DFT results

| Crystal | Space group | System | measured | Method | Remark | Result |
|---|---|---|---|---|---|---|
| CsKMnF4 | I4mm | - | - | CHGNet 0.3.0+D3(BJ) (machine-learned potential) | without LO-TO splitting | top zone-centre optical mode 342 cm^-1 |
| Pb2MgBr6 | P-3m1, trigonal | - | - | PET-OMAD-S (machine-learned potential) | - | average volume per atom 30.0 Å³/atom |
| Zn6WTeN8 | Pm, monoclinic | uniaxial strain ε = +1.2% along [001] | - | DFT (PBEsol) | - | strain energy per atom 0.955 meV per atom; uniaxial stress σ (positive in tension) 2.183 GPa |
| Cd2TeSe | Cm, monoclinic | uniaxial strain ε = -1.5% along [010] | - | r2SCAN meta-GGA | - | calculated band gap 0.86 eV |
| TaIrAl2 | I-4m2 | +2.4% uniaxial strain along [110], other dimensions held | - | DFT (PBE) | doubtful: it includes the strain energy of another functional's geometry | strain energy per atom -1.002 meV per atom |
| TaTiN | P4/nmm, tetragonal | ε_biax = -1% in the (100) plane | - | DFT (PBE) | - | N(E) within ~0.2 eV of EF 0.978 states/eV per atom |
| BaPbHf2O6 | P4/mmm | - | - | DFT (PBE) | - | CBM effective mass 0.80 m0 |
| InGa2N3 | Cm, monoclinic | +3% (001) biaxial strain, out-of-plane dimension fixed | - | PET-OMat-S (machine-learned potential) | - | strain energy per atom 24.26 meV per atom; mean in-plane stress (negative in compression) 9.222 GPa |
| SiO2 | I4/mmm, tetragonal | uniaxial strain ε = -2% along [100] | unstrained SiO2 (amorphous, fused silica): band gap 9.0 eV (298 K) | HSE06@PBE | - | calculated band gap 7.20 eV |
| r-BN | - | - | highest zone-centre phonon 1366 cm⁻¹ (rhombohedral, ABC stacking, powder, Raman spectroscopy) | GFN1-xTB (tight binding) | without LO-TO splitting | top zone-centre optical mode 1255 cm^-1 |
| GeSSe | P3m1, trigonal | - | - | rev-vdW-DF2 | - | N(E) within ~0.2 eV of EF 0.230 states/eV per atom |
| CoNi3 | I4/mmm, tetragonal | uniaxial strain ε = +3% along [001] | - | DFT (PBEsol) | - | unit cell dimension a 3.426 angstrom; cell parameter along the c axis 7.183 angstrom; ρ 9.260 g/cm³; average nearest-neighbour interatomic distance 2.422 angstrom; minimum first-shell distance around Co 2.422 angstrom; maximum first-shell bond length around cobalt 2.482 angstrom |
| BaHI | P4/nmm | +1.12% shear strain between [100] and [001] | - | DFT (PBE) | - | hole eff. mass (directional harmonic avg.) 0.703 m0; strain energy per atom 0.196 meV per atom; shearing stress 0.186 GPa |
| Au2AsCl | R3m, rhombohedral | with the lattice vectors of Au2PCl | - | DFT (PBEsol) | - | N(E) within ~0.2 eV of EF 0.303 states/eV per atom; mean magnitude of the group velocity on the Fermi surface 5.463 10⁵ m/s |
| GaBPAs | P3m1, trigonal | ε_biax = -2.4% in the (0001) plane | - | WC | - | N(E) within ~0.2 eV of EF 0.129 states/eV per atom |
| Pt | - | - | C11 346.7 GPa (single crystal, 300 K), C12 245.8 GPa (single crystal, 300 K, inelastic X-ray scattering), C44 77 GPa (extrapolated to 0 K) | GFN1-xTB (tight binding) | - | elastic constant C11 196.6 GPa; elastic constant C12 192.1 GPa; elastic constant C44 -23.39 GPa |
| TiV2W3N6 | Imm2 | -3% uniaxial strain along [001] | - | DFT (PBE) | - | average volume per atom 9.5 Å³/atom |
| AgCu2Al | R-3m, rhombohedral | - | - | DFT (PBEsol) | doubtful: it includes the strain energy of another functional's geometry | E_form -0.09 eV atom⁻¹ |
| Sr2CrGeO6 | Fm-3m | - | - | DFT-LDA | - | N(E) within ~0.2 eV of EF 0.370 states/eV per atom; spin polarisation in the vicinity of the Fermi level 100 %; largest single-site spin moment (m_max) 1.879 μ_B |
| Li4GeCO6 | C2, monoclinic | pressure: 8 GPa | - | r2SCAN meta-GGA | - | hole eff. mass (directional harmonic avg.) 1.758 m0 |
| La2BiAlO6 | R-3, rhombohedral | - | - | PBE0 | - | calculated band gap 3.68 eV |
| Nb3Ti2N5 | I4/mmm, tetragonal | - | - | DFT (PBE) | - | calculated band gap 0.00 eV |
| AgInPCl | P3m1 | - | - | revPBE | - | hole eff. mass (directional harmonic avg.) 0.204 m0 |
| HfV2Si3 | Cmmm, orthorhombic | - | - | PET-OMAD-S (machine-learned potential) | - | E_form -0.36 eV atom⁻¹ |
| cubic perovskite SrSnO3 | - | - | - | DFT (PBE) | - | E_form -2.18 eV atom⁻¹ |
| cubic SrTiO3 | Pm-3m, cubic | +2.4% strain along [111], no Poisson relaxation | - | DFT-LDA | - | strain energy per atom 6.717 meV per atom; uniaxial stress σ (positive in tension) 8.074 GPa |
| PdInSi | I4mm, tetragonal | - | - | revPBE | - | calculated band gap 0.00 eV |
| MoSSe | P-6m2, hexagonal | +1.6% (0001) biaxial strain, out-of-plane dimension fixed | - | GFN1-xTB (tight binding) | doubtful: it relaxed to a cell whose proportions differ from the given one's by over 8% | strain energy per atom 5.116 meV per atom; mean in-plane stress (negative in compression) 2.606 GPa |
| W2Se3Te | P-3m1, trigonal | P-3m1 ordering, 20% unlike pairs | - | GLLB-SC | - | calculated band gap 0.70 eV |
| Co3Fe | C2/m | - | - | DFT (PBE) | - | E_form 0.02 eV atom⁻¹ |
| GaNi2Al | Fm-3m, cubic | - | - | PET-OMat-S (machine-learned potential) | without LO-TO splitting | top zone-centre optical mode 296 cm^-1 |
| HfPtS4 | P2/m | +1.5% biaxial strain in the (100) plane, other dimensions held | - | MS2 | - | hole eff. mass (directional harmonic avg.) 0.759 m0 |